compound & symmetry & system & theory & cell volume per atom [Å³ per atom] & measured \\
\hline
ordered Sn₀.₂₅Si₀.₇₅C & P3m1 & +3% biaxial strain in the (0001) plane & LAK & 12.5 & - \\
CNTiW & R3m & - & revPBE & 10.3 & - \\
InN₃Y₂ & P3̄m1 & - & MACE-MPA-0 (machine-learned potential) & 14.2 & - \\
AlAsMg₁₀ & Amm2 & - & GGA-PBEsol & 21.2 & - \\
Co₉NbTaTi & P4mm & - & MACE-MPA-0 (machine-learned potential) & 12.0 & - \\
cobalt (Co) & Fm3̄m & at 20 GPa & GGA-PBE & 10.0 & Co (Fm-3m) at ambient pressure: volume = 11.17 Å³/atom (diffraction) \\
ordered Ti₁.₅Hf₁.₅C₂Si & P3m1 & - & SevenNet-l3i5 (machine-learned potential) & 13.4 & - \\
NiSi2 & Fm-3m & at 16 GPa & PET-MAD-S 1.6 (machine-learned potential) & 11.9 & NiSi2 (Fm-3m) at ambient pressure: volume = 13.17 Å³/atom (diffraction) \\
As₄HfIr₃Rh₃ & Amm2 & +2% biaxial strain in the (100) plane & rev-vdW-DF2 & 16.1 & - \\
cubic yttrium trihydride & - & +1.2% biaxial strain in the (001) plane & PET-OMat-S (machine-learned potential) & 8.7 & unstrained YH3 (P-3c1): volume = 9.57 Å³/atom (diffraction) \\
hafnium diselenide (HfSe₂) & Fm3̄m & - & optB88-vdW & 23.7 & - \\
niobium dioxide (NbO₂) & I4₁/amd & -1% biaxial strain in the (110) plane & r²SCAN & 11.7 & unstrained NbO2 (I41/a): volume = 11.59 Å³/atom (diffraction) \\